First-principles data

When ordered Ga0.5Al0.5N [P3m1] (+1% equibiaxial strain in (0001)) is calculated with GW (G₀W₀@PBE), the theoretical direct gap E_g,dir is 4.223 eV.
When MoTaC2 [P-6m2] (same cell size and shape as TaNbC2) is calculated with PBEsol, the N(E) within ~0.2 eV of E_F is 0.463 states/eV per atom and the average Fermi velocity is 5.494 10⁵ m/s.
We ran PBE+D3(BJ) on Al3Ag [Pm-3m] and found that its N(E) within ~0.2 eV of E_F is 0.348 states/eV per atom and its average Fermi velocity is 12.93 10⁵ m/s.
We ran PBEsol on PTaO4 [Cmmm] (remark: without LO-TO splitting) and found that its ω_max(Γ) is 804 cm⁻¹.
When SnSi2O6 [C222] is calculated with rigid-ion Morse (force field), the average volume per atom is 16.8 Å3/atom.
When a two-dimensional structure of NiO (nickel oxide) (same cell size and shape as SnO) is calculated with LDA, the nearest-neighbor distance averaged over all atoms is 1.879 angstrom, the z_max − z_min of the atomic positions is 0.440 angstrom and the Ni-site bond length averaged over the 4 nearest neighbours is 1.879 angstrom.
We ran GFN1-xTB (tight binding) on ordered Ge0.5Si2.5N4 [I-4] and found that its theoretical bandgap energy is 4.70 eV.
When YScN2 [P3m1] (under 3 GPa pressure) is calculated with GW (G₀W₀@PBEsol), the theoretical direct gap E_g,dir is 2.994 eV.
We ran PBEsol on PtMn3O [P-4m2] (same cell size and shape as Mn3PtN) and found that its theoretical bandgap energy is 0.00 eV.
We ran rSCAN on Cu2ZnSnS4 (CZTS) [I-42m] (remark: doubtful: it includes the strain energy of another functional's geometry) and found that its energy per atom referenced to the Pmn21 structure is -5.62 meV/atom.
When SnTe2 [P63mc] is calculated with r2SCAN+D3(BJ), the average volume per atom is 31.7 Å3/atom.
We ran PBE on GaMnPt2 [Fm-3m] and found that its magnetic moment is 1.04 μ_B/atom.
When SiO2 (silica) [Ima2] (-3.6% equibiaxial strain in (001)) is calculated with Tersoff (force field), the average volume per atom is 18.0 Å3/atom. When unstrained SiO2 (P3121) is measured, the volume is 12.58 Å³/atom (diffraction).
When tolbachite (CuCl2) [C2/m] is calculated with rev-vdW-DF2 (remark: without LO-TO splitting), the ω_max(Γ) is 289 cm⁻¹.
We ran GFN1-xTB (tight binding) on gamma-Si3N4 [Fd-3m] (at 8 GPa) and found that its average volume per atom is 8.7 Å3/atom. Experiment gives Si3N4 (P63/m) at ambient pressure a volume of 10.39 Å³/atom (150 K, diffraction).
We ran r2SCAN on AlSc2LaO6 [Pmn21] and found that its reciprocal of the direction-averaged inverse hole effective mass is 1.566 m₀.
We ran PBE+U on CoMn6LaO12 [C2/m] and found that its magnetic moment is 1.30 μ_B/atom.
When Ta3SbN4O4 [Cm] is calculated with LDA+U (remark: doubtful), the electron effective mass m* is 0.93 m₀.
We ran LDA on ordered PbZr0.5Ti0.5O3 [R3m] (+1.6% equibiaxial strain in (0001)) and found that its reciprocal of the direction-averaged inverse hole effective mass is 0.595 m₀, its E_strained − E_unstrained is 6.282 meV/atom and its average of the two in-plane principal stresses (tension taken as positive) is 4.781 GPa.
We ran PBEsol on Y2CuO4 [I4/mmm] (at 6 GPa) and found that its average volume per atom is 11.7 Å3/atom.
When AlZr6Sb [C2/m] (+1% equibiaxial strain in (001)) is calculated with PBEsol, the average volume per atom is 21.3 Å3/atom.
When S (sulfur) [P3121] is calculated with LDA, the wavenumber of the lowest-lying optical phonon at the Brillouin zone centre (negative if imaginary) is 170.1 cm⁻¹.
When Eu2Os2PtGa10 [P4/mbm] is calculated with PBE+U, the largest local magnetic moment (spin contribution) is 6.680 μ_B.
We ran PBEsol on Sb3AlAs4 [Pmm2] and found that its formation energy per atom is -0.02 eV atom⁻¹.
We ran PBE+U on V4Mn3BaO12 [P1] and found that its average volume per atom is 11.1 Å3/atom.
We ran SevenNet-0 (machine-learned potential) on PbCdSe2 [R-3m] (+1.5% biaxial strain in the (0001) plane) and found that its average volume per atom is 27.1 Å3/atom.
When a two-dimensional structure of SnAs2Se4 is calculated with rev-vdW-DF2 (remark: doubtful), the E_vac − E_VBM is 5.55 eV.
When PbSi7C8 [P3m1] (-2% uniaxial strain along [0001]) is calculated with PBE, the length of lattice vector a is 3.178 angstrom, the unit cell dimension c is 20.52 angstrom, the mass per unit volume is 4.625 g/cc, the nearest-neighbor distance averaged over all atoms is 1.885 angstrom, the minimum distance from Si to its nearest neighbors is 1.815 angstrom and the distance from silicon to the furthest atom in its first coordination sphere is 1.931 angstrom.
We ran EAM (force field) on Ni3PtPd3Fe [P-4m2] and found that its bulk modulus is 171 GPa.
We ran r2SCAN on In4Ag3 [I4/mmm] and found that its formation energy per atom is 0.01 eV atom⁻¹.
When Co (cobalt) [Fd-3m] is calculated with r2SCAN, the bulk modulus is 200 GPa. Measurements on Co (hexagonal, P63/mmc) find a bulk modulus of 190.1 GPa (single crystal, from elastic constants).
We ran MACE-MPA-0 (machine-learned potential) on ordered W0.5Mo0.5O2 [P2/c] (remark: doubtful: it relaxed to a cell whose proportions differ from the given one's by over 8%) and found that its bulk modulus is 182 GPa.